First-principles data

- Cs4IrCuC4 (space group P-3m1): HSE03 computed energy gap 1.31 eV
- ordered ZnSe$_{0.4}$Te$_{0.6}$ (space group R3m), (11$\bar{2}$0)-oriented surface, film 4.2 angstroms in thickness: PBEsol computed energy gap 2.38 eV
- Sn$_3$Ge$_2$Si (space group P3m1), (11$\bar{2}$0)-oriented surface, H-terminated 8.6 Å slab: PBEsol computed energy gap 0.74 eV
- rutile GeO$_2$, (100)-oriented surface, film 15.6 angstroms in thickness: PBE computed energy gap 1.63 eV [observed: bulk GeO2 (rutile, P42/mnm): band gap 4.68 eV]
- Be2MgZn2O5 (space group Cm): HSE06@PBE computed energy gap 4.17 eV
- OsRuAl4 (space group C2/m), (100) surface, 16.7 Å film: HSE06 computed energy gap 0.00 eV
- 4H-Ge (space group P63/mmc), (0001) surface, 13.3 Å film, hydrogen-capped: rSCAN computed energy gap 0.37 eV
- HfGeSi4N8 (space group Pm): HSE06@PBE computed energy gap 4.17 eV
- La, thin film exposing the (0001) face, ~9 Å thick, outermost La replaced by Sc: PBEsol computed energy gap 0.00 eV
- Sc3AlO6 (space group R3): GW (G₀W₀@PBE) computed energy gap 6.65 eV
- ZnSiPAs (space group Cc), (010)-oriented surface, film 11.6 angstroms in thickness: HSE06@PBE computed energy gap 1.44 eV
- BaSrZr$_2$O$_6$ (space group P4/mmm): HSE06@PBE computed energy gap 5.06 eV
- SnPb$_3$O$_4$ (space group I4mm), freestanding sheet, number of layers: 1: rev-vdW-DF2 computed energy gap 2.31 eV
- Nb$_2$Mo$_3$ (space group C2/m), (100)-oriented surface, film 13.0 angstroms in thickness: rev-vdW-DF2 computed energy gap 0.00 eV
- GaAlO$_3$ (space group R$\bar{3}$): GW (G₀W₀@PBE) computed energy gap 6.35 eV [observed: GaAlO3 (alloy, R-3c): band gap 6.45 eV (film, XPS energy-loss onset)]
- InGaSSe (space group R3m), sheet, 3 layers: HSE06@PBE computed energy gap 1.52 eV
- Cd2SSe (space group Pmn21): HSE06@PBE computed energy gap 1.75 eV
- rhombohedral Sb (space group R$\bar{3}$m): AM05 computed energy gap 0.00 eV [observed: Sb (amorphous): band gap 0.1 eV]
- Cu$_3$Cd$_3$P$_4$ (space group P$\bar{4}$3m): LDA computed energy gap 0.00 eV
- TaSTe (space group R3m), freestanding sheet, 3L: PBE+D3(BJ) computed energy gap 0.00 eV
- In$_2$S$_3$ (space group R$\bar{3}$c): HSE06 computed energy gap 1.25 eV [observed: In2S3 (β, I41/amd): band gap 2.0 eV]
- Mg$_2$SnZn$_3$S$_3$Se$_3$ (space group P31m), (10$\bar{1}$0)-oriented surface, film 18.1 angstroms in thickness: PBE computed energy gap 1.33 eV
- IrSn2 (space group Fm-3m), (111) surface, 3.7 Å film: r²SCAN computed energy gap 0.00 eV [observed: bulk IrSn2 (Fm-3m): band gap 0 eV (a metal, no gap)]
- MnPtSeS3, sheet: r²SCAN computed energy gap 0.88 eV